DFT results

In2Ge2O7 [Fd-3m], under an applied pressure of 4.5 GPa / PBEsol (remark: without LO-TO splitting) / top optical phonon: 805 cm⁻¹
GeSi3 [P2/m] / PET-MAD-S 1.6 (machine-learned potential) (remark: without LO-TO splitting) / top optical phonon: 494 cm⁻¹ [measured: Si0.75Ge0.25 (diamond-type random alloy, Fd-3m): highest zone-centre phonon 502 cm⁻¹ (film, 300 K, Raman scattering)]
Y3C2Br [P-3m1] / optB88-vdW (remark: without LO-TO splitting) / top optical phonon: 534 cm⁻¹
ScBN2 [R-3m] / LDA (remark: without LO-TO splitting) / top optical phonon: 749 cm⁻¹
Al2Ga3Sb4As [R3m] / PET-OMAD-S (machine-learned potential) (remark: without LO-TO splitting) / top optical phonon: 348 cm⁻¹
NbTaP2 [P-6m2], under an applied pressure of 8 GPa / PET-OMAD-S (machine-learned potential) (remark: without LO-TO splitting) / top optical phonon: 422 cm⁻¹
AgAlPt2F12 [P-1] / PET-MAD-S 1.6 (machine-learned potential) (remark: without LO-TO splitting) / top optical phonon: 631 cm⁻¹
MoW [Cmmm], uniaxial strain ∥ [001]: +0.5% / PBE (remark: without LO-TO splitting) / top optical phonon: 240 cm⁻¹
Sr2PbZrO6 [Fm-3m], at 7.5 GPa / PBEsol (remark: without LO-TO splitting) / top optical phonon: 858 cm⁻¹
SnHf3O8 [Immm], in the unit cell of Ti3SnO8 / r²SCAN (remark: without LO-TO splitting) / top optical phonon: 963 cm⁻¹
A7 Sb, +1% isotropic strain within the (0001) plane / PBE (remark: without LO-TO splitting) / top optical phonon: 142 cm⁻¹ [measured: unstrained Sb (rhombohedral beta-antimony, R-3m): highest zone-centre phonon 150.1 cm⁻¹ (Raman microscopy)]
Al2InScN4 [P3m1], -0.75% isotropic strain within the (11-20) plane / PBE (remark: without LO-TO splitting) / top optical phonon: 778 cm⁻¹